Computed values

Ni1 Pd1 Si2 [Pmc2₁], -1% biaxial strain in the (100) plane; PBE; cell volume per atom: 13.5 Å³ per atom
cubic cesium hexabromostannate; SevenNet-0 (machine-learned potential); cell volume per atom: 39.2 Å³ per atom
Al1 As4 Ga2 In1 [P3m1]; GFN1-xTB (tight binding); cell volume per atom: 23.8 Å³ per atom
rutile titanium dioxide [P4₂/mnm], +1.2% biaxial strain in the (100) plane; GFN1-xTB (tight binding); cell volume per atom: 9.4 Å³ per atom; vs expt.: unstrained TiO2 (P42/mnm): volume = 10.38 Å³/atom (diffraction)
layered perovskite Sr2MoO4 [I4/mmm], at 2 GPa; PET-OMAD-S (machine-learned potential); cell volume per atom: 13.6 Å³ per atom
Li1 Pb2 Ru1 [Fm-3m]; SevenNet-l3i5 (machine-learned potential); cell volume per atom: 20.0 Å³ per atom
S4 Sn1 Zr1 [P2/m], at 1 GPa; PET-MAD-S 1.6+D3(BJ) (machine-learned potential); cell volume per atom: 22.3 Å³ per atom
ZrTiO4 [I-4m2]; CHGNet 0.3.0 (machine-learned potential); cell volume per atom: 13.3 Å³ per atom